Simulation summary

## Bi1 Li2 Nb1 O6 (R3), +3.6% biaxial strain in (0001), no Poisson relaxation
DFT (PBE) results
theoretical band gap: 1.30 eV

## B1 Ga1 N3 Sb1 (Cm)
DFT (PBEsol) results
average distance from the Sb site to its 4 nearest neighbors: 2.304 Å

## LaNbS4 (Cm)
DFT (PBE) results
remark: doubtful: it includes the strain energy of another functional's geometry
formation enthalpy: -1.19 eV per atom

## Hf2 S8 Ti1 Zr1 (P-42m)
DFT (PBEsol) results
theoretical lowest direct band-gap energy E_dir: 0.606 eV

## ilmenite-type MnGeO3
DFT (PBEsol) results
V/N: 10.5 Å3/atom
lab value: MnGeO3 (Pbca): volume 12.07 Å³/atom (diffraction)

## Ge1 S2 Sc2 Te2 (Cm), at 4 GPa
DFT (PBEsol) results
V/N: 22.6 Å3/atom

## Hf1 N1 (P63/mmc)
optB86b-vdW results
V/N: 12.0 Å3/atom
lab value: Hf1 N1 (Fm-3m): volume 11.53 Å³/atom (diffraction)

## Ba1 O2 Sn1, sheet
r2SCAN+rVV10 results
theoretical lowest direct band-gap energy E_dir: 1.299 eV

## Ca1 O3 Pb1 (I4/mcm)
DFT (PBEsol) results
minimum optical phonon frequency ω_min at the Γ point (imaginary modes negative): -200.7 cm⁻¹

## Nb1 W7 (P-4m2), [100] axis strained uniaxially by +1.6%
DFT (PBEsol) results
V/N: 16.3 Å3/atom

## Co1 Ni3 Si8 (Pm-3m)
DFT (PBE) results
V/N: 13.2 Å3/atom

## Ba1 O6 Sr1 Ti2 (Fm-3m), -3% biaxial strain in (111), no Poisson relaxation
rigid-ion Morse (force field) results
ΔE vs. the undeformed cell: 31.80 meV/atom
direction-averaged in-plane stress σ_ip (positive for tension): -14.67 GPa

## Mo1 O9 W2 (Cmmm), [001] axis strained uniaxially by -0.8%
DFT (PBE) results
cell parameter a: 7.464 Å
cell length b: 12.90 Å
c lattice constant: 3.799 Å
density ρ: 5.518 g/cm^3
average distance from each atom to its closest neighbor: 1.908 Å
shortest Mo–neighbor distance in the first coordination shell: 1.899 Å

## Ba1 Ca1 O6 Ti2 (Fm-3m)
DFT (PBE) results
density ρ: 4.932 g/cm^3
average distance from each atom to its closest neighbor: 2.144 Å
cell parameter a: 7.922 Å
average distance from the Ca site to its 12 nearest neighbors: 2.801 Å

## Co6 Cr2 P5 Sr1 (Pmmn)
DFT (PBE) results
cell parameter a: 3.558 Å
cell length b: 10.70 Å
c lattice constant: 9.392 Å

## matlockite-type BaFI (P4/nmm), -1.5% uniaxial strain along [110]
DFT (PBE) results
cell parameter a: 4.589 Å
c lattice constant: 8.769 Å
density ρ: 5.094 g/cm^3
average distance from each atom to its closest neighbor: 2.995 Å
shortest Ba–neighbor distance in the first coordination shell: 2.700 Å
longest Ba bond length in the first coordination shell: 2.700 Å
lab value: BaFI (P4/nmm): density 5.45 g/cm³ (Eu-doped); unstrained BaFI (E0_1 type, P4/nmm): a = 4.66, c = 7.95 Å

## beta-NaFeO2-type LiInSe2, -1% isotropic strain within the (010) plane
DFT (PBEsol) results
V/N: 25.7 Å3/atom

## ordered Hg0.5Zn0.5S (R3m)
DFT-LDA results
density ρ: 6.351 g/cm^3
average distance from each atom to its closest neighbor: 2.352 Å
cell parameter a: 3.916 Å
c lattice constant: 19.50 Å
average distance from the S site to its 4 nearest neighbors: 2.417 Å

## Bi1 Sb1 Se3 (R3m), R3m configuration, 50% heteroatomic pairs
PW91 results
remark: doubtful: it includes the strain energy of another functional's geometry
formation enthalpy: -0.31 eV per atom

## Cr1 N6 Nb1 Ti4 (P-3m1)
DFT-LDA results
remark: doubtful: it includes the strain energy of another functional's geometry
formation enthalpy: -2.03 eV per atom

## ordered ZnS0.5Se0.5 (P3m1), +3% isotropic strain within the (0001) plane
Stillinger-Weber (force field) results
ΔE vs. the undeformed cell: 15.54 meV/atom
direction-averaged in-plane stress σ_ip (positive for tension): 3.839 GPa

## ordered Sc0.75Al0.25N (R-3m)
PET-OMat-S (machine-learned potential) results
Hill-averaged shear modulus G_H: 137.9 GPa
polycrystalline Young's modulus (Hill): 337.1 GPa
elastic tensor component C11: 399.7 GPa
elastic tensor component C12: 114.8 GPa
elastic tensor component C13: 87.89 GPa
elastic tensor component C33: 439.9 GPa

## Hf3 O8 Sn1 (Amm2)
DFT (PBE) results
formation enthalpy: -3.00 eV per atom

## ScTaO4 (P-4m2)
GW (G₀W₀@PBE) results
theoretical band gap: 3.80 eV

## Br6 Cs2 Cu1 In1 (I4/mmm)
DFT (PBE) results
theoretical band gap: 0.68 eV

## ordered Mg0.25Zn0.75O (Pmm2), -0.75% isotropic strain within the (001) plane
DFT (PBE) results
V/N: 12.3 Å3/atom

## Be1 S2 Zn1 (R3m), +3% biaxial strain in (0001), no Poisson relaxation
PBE+U results
average electron effective mass: 0.23 m_e

## Al12 Cu1 Ni1 Pt2 (P3m1), at 20 GPa
rev-vdW-DF2 results
theoretical band gap: 0.00 eV

## 4H-ZnS, +0.8% isotropic strain within the (10-10) plane
PBE+D4 results
average electron effective mass: 0.18 m_e
lab value: unstrained ZnS (phase not stated): electron mass 0.28 m_e (at Γ)

## Ge1 O8 Si2 Zr1 (C2/m), +2.4% isotropic strain within the (001) plane
GW (G₀W₀@PBE) results
theoretical band gap: 4.78 eV

## Ag1 Al2 Cu1 S4 (I-4)
DFT (PBE) results
formation enthalpy: -0.78 eV per atom

## As1 In1 N1 Sc1 (P3m1)
r2SCAN meta-GGA results
formation enthalpy: -0.78 eV per atom